DFT results

## monoclinic InGa5N5As (space group Cm), neutral copper interstitial, calculated in a cell of 36 atoms
DFT-LDA results
DOS near EF (about ±0.4 eV): 0.101 states/eV per atom

## orthorhombic TiTaRuCo5 (space group Pmm2), neutral titanium vacancy, calculated in a cell of 32 atoms
DFT (PBEsol) results
DOS near EF (about ±0.4 eV): 1.363 states/eV per atom
electron spin polarization in an energy window around EF: -11.95 %
total magnetization of the cell: 5.12 μ_B
maximum local spin moment: 0.634 μ_B

## La2NiAgZn (space group P21/m), (001) surface, 6.9 Å film
WC results
workfunction: 2.45 eV

## Zn2SiO4-V (space group Imma), S substituting for O (site 1 of 4), 1 in 16
r²SCAN+rVV10 results
remark: doubtful: it includes the strain energy of another functional's geometry
substitution energy: 4.51 eV

## MnNi5Zn6 (space group Immm), (001) surface, 16.9 Å film
DFT (r2SCAN) results
workfunction: 4.47 eV

## tetragonal NiAgIn4 (space group P4/mmm), neutral indium-on-nickel antisite, 24-atom supercell, elemental reference states
SevenNet-0 (machine-learned potential) results
remark: doubtful: the cell, or its vacuum, may be too small for this result
formation energy E_f: 1.05 eV

## tetragonal Ti5RuFe4 (space group P4/mmm)
DFT (PBEsol) results
DOS near EF (about ±0.4 eV): 0.475 states/eV per atom

## trigonal B4P3As (space group P3m1), (11-20) surface, thickness t = 4.8 Å
DFT-LDA results
remark: doubtful: it includes the strain energy of another functional's geometry
specific surface energy: 1.98 J/m²

## cubic ScTiIrNi (space group F-43m)
DFT (PBEsol) results
stiffness matrix element C44: 64.60 GPa
polycrystalline Poisson's ratio ν (Hill average): 0.384
polycrystalline P-wave velocity: 4.943 km/s
transverse sound velocity vt of the polycrystalline aggregate: 2.143 km/s
Debye temperature (elastic): 293.3 K

## monoclinic Hf3S4Te2 (space group C2/m), freestanding sheet, layer count 1
r²SCAN+SOC results
DOS near EF (about ±0.2 eV): 0.140 states/eV per atom

## rock-salt ZrN (space group Fm-3m), Fe substituting for Zr, 1 in 16
r²SCAN+rVV10 results
substitution energy: 3.71 eV

## tetragonal ScTi2Ir9 (space group P4/mmm), neutral iridium vacancy (site 1 of 4), calculated in a cell of 48 atoms
DFT (PBEsol) results
DOS near EF (about ±0.4 eV): 0.848 states/eV per atom

## trigonal Y4Ag4TeSe7 (space group P3m1)
hybrid DFT (HSE06) results
calculated energy gap: 1.76 eV

## 16H polytype of CdI2 (space group P63mc), freestanding sheet, layer count 1
HSE06+D3 results
calculated minimum direct band gap: 3.687 eV
observed: CdI2 (4-layer polytype, P-3m1): smallest direct gap 3.6 eV (film, 150 nm, 295 K, optical absorption)

## orthorhombic Nb14WPt (space group Cmmm), vanadium atom occupying a niobium lattice site (site 3 of 6), sublattice concentration 1/28
hybrid DFT (HSE06) results
substitution energy: 0.33 eV

## trigonal Ba3Hf2VO9 (space group P-3m1), neutral oxygen vacancy (next to 2 Hf), 30-atom supercell, elemental reference states
DFT-LDA results
remark: doubtful: it includes the strain energy of another functional's geometry
formation energy E_f: 6.71 eV

## orthorhombic TiIn (space group Pmma)
r²SCAN+SOC results
DOS near EF (about ±0.2 eV): 0.989 states/eV per atom

## tetragonal WMo2O6 (space group P42/mnm), (100) surface, thickness t = 7.4 Å
HSE03 results
DOS near EF (about ±0.2 eV): 0.311 states/eV per atom

## rhombohedral Hf2Ti2C3N (space group R-3m)
TASK results
DOS near EF (about ±0.4 eV): 0.208 states/eV per atom

## tetragonal Pd5PtAl2 (space group I4/mmm)
DFT (r2SCAN) results
density: 11.13 g/cc
mean NN distance: 2.733 Å
length of lattice vector a: 5.466 Å
lattice parameter c: 7.801 Å
mean Pt–neighbor distance (12 nearest neighbors): 2.741 Å
mean Pd–neighbor distance (12 nearest neighbors): 2.741 Å

## monoclinic GeSi5C5Sn (space group P2)
DFT (r2SCAN) results
length of lattice vector a: 4.681 Å
b: 4.675 Å
lattice parameter c: 7.332 Å

## Mg2Cd2S3Te (space group P3m1), (11-20) surface, 4.2 Å film
hybrid DFT (HSE06) results
valence band maximum below the vacuum level: 6.58 eV

## orthorhombic Ir2CuPd (space group F222)
DFT (r2SCAN) results
bulk modulus: 274 GPa

## hexagonal Mg3N2 (space group P63/mmc), (10-10) surface, thickness t = 12.0 Å
DFT-LDA results
electron affinity: 3.32 eV